Task: estimate the RPBE result for orthorhombic Eu3S9Sb4 (Pnma) (remark: it relaxed far from the starting structure).
Answer: lattice parameter along the a axis 16.914 Å, cell length b 4.079 Å and unit cell dimension c 25.071 Å
Experimentally, it has a = 16.495, b = 4.031, c = 23.843 Å (diffraction, on the paper's own axes).

Q: What does MS2 give for antifluorite dirubidium sulfide (Fm-3m)?
A: The formation enthalpy is -1.12 eV per atom.
In experiments on it, the formation enthalpy is -365 kJ/mol (298 K).

Task: estimate the r2SCAN+rVV10 result for jadarite (B3HLiNaO8Si).
Answer: lattice parameter along the a axis 6.698 Å, cell length b 13.741 Å, unit cell dimension c 7.608 Å and crystallographic angle β 123.98 degrees

Task: estimate the HSE06+D3 result for monoclinic SmNbO4 (samarium orthoniobate) (C2/c) (remark: 4f levels left out).
Answer: calculated band gap Eg 5.24 eV
Experiment gives it a band gap of 4.95 eV (monoclinic fergusonite, powder, UV-vis diffuse reflectance).